Simulation summary

r²SCAN gives ScAgCd2 in Fm-3m (on the lattice of ScAgZn2) (remark: without LO-TO splitting) a top zone-centre optical mode of 281 cm-1.

HSE06 predicts that Mg4MnSe2Te3 in Imm2 (remark: not the ground state; without LO-TO splitting) has a top zone-centre optical mode of 302 cm-1.

MEAM (force field) predicts that YPd in Cmcm (uniaxially strained by -1.2% along [010]) (remark: without LO-TO splitting) has a top zone-centre optical mode of 210 cm-1.

MACE-MPA-0 (machine-learned potential) gives InAl3P3Sb in P3m1 (remark: without LO-TO splitting) a top zone-centre optical mode of 431 cm-1.

r²SCAN predicts that Si5C4Ge in I-4 (remark: without LO-TO splitting) has a top zone-centre optical mode of 775 cm-1.

In the lab, unstrained MoTe2 (P63/mmc) shows a highest zone-centre phonon of 290 cm⁻¹ (micro-Raman). rVV10 gives 2H-molybdenum ditelluride (-1.5% uniaxial deformation along [1-100], cell otherwise fixed) (remark: without LO-TO splitting) a top zone-centre optical mode of 275 cm-1.

r2SCAN+D3(BJ)-ATM gives KYS2 in R-3m (ε_biax = +1% in the (11-20) plane) (remark: without LO-TO splitting) a top zone-centre optical mode of 275 cm-1.

HSE06 predicts that Rb2Li4PSb in Pmm2 (cell parameters taken from Cs2Li4PSb) (remark: without LO-TO splitting) has a top zone-centre optical mode of 439 cm-1.

r2SCAN+D3(BJ)-ATM gives NaBC in P6_3/mmc (+3% biaxial (0001) strain at constant perpendicular cell length) (remark: without LO-TO splitting) a top zone-centre optical mode of 951 cm-1.

SevenNet-0 (machine-learned potential) predicts that Rh5Zn in P4/mmm (ε_biax = +0.8% in the (001) plane) (remark: without LO-TO splitting) has a top zone-centre optical mode of 197 cm-1.

SOGGA predicts that InGa3P2Sb2 in R3m (remark: without LO-TO splitting) has a top zone-centre optical mode of 355 cm-1.

PBEsol predicts that V5NbC2N4 in Amm2 (remark: without LO-TO splitting) has a top zone-centre optical mode of 787 cm-1.

MACE-MPA-0 (machine-learned potential) predicts that Hf2TiMnAl3 in P6mm (-2% uniaxial strain along [11-20]) (remark: without LO-TO splitting) has a top zone-centre optical mode of 409 cm-1.

EAM (force field) gives A15 tungsten (ε_biax = +1.2% in the (110) plane) (remark: without LO-TO splitting) a top zone-centre optical mode of 188 cm-1.

r²SCAN predicts that In2SnTe in I-42d (remark: without LO-TO splitting) has a top zone-centre optical mode of 195 cm-1.

GFN1-xTB (tight binding) gives In4As3Sb in R3m (-1.5% biaxial strain in the (0001) plane) (remark: without LO-TO splitting) a top zone-centre optical mode of 233 cm-1.